| Crystal | Space group | experimental value | Theory | Result |
|---|---|---|---|---|
| fluorite-type MgF2 | Fm-3m | MgF2 (P42/mnm): volume = 10.73 Å³/atom (diffraction) | SevenNet-0 (machine-learned potential) | cell volume per atom 10.5 A^3/atom |
| Ga2PI | R3m | - | DFT-PBE | hole eff. mass (directional harmonic avg.) 0.393 mₑ |
| SrSn6N8 | Imm2 | - | MACE-MPA-0 (machine-learned potential) | E_form 0.10 eV per atom |
| LiScFe2O4 | P4/mmm | - | DFT-PBE | theoretical density 4.616 g/cm3; average nearest-neighbor distance 2.004 Å; unit-cell edge length a 3.759 Å; lattice constant c 5.793 Å; ⟨dNN⟩ (Li site, 8-fold coordination) 2.415 Å |
| Pt3In5Al | P3m1 | - | PW91 | DOS within ~0.2 eV of EF 0.373 states/eV per atom |
| HfWO5 | I4mm | - | DFT-PBE | unit-cell edge length a 5.322 Å; lattice constant c 9.676 Å; theoretical density 5.359 g/cm3; average nearest-neighbor distance 1.879 Å |
| ScInAl2N4 | I-4 | - | PET-OMAD-S (machine-learned potential) | cell volume per atom 12.5 A^3/atom |
| Al4P3As | P-4m2 | - | HSE06@PBE | calculated direct gap Eg,dir 2.255 eV |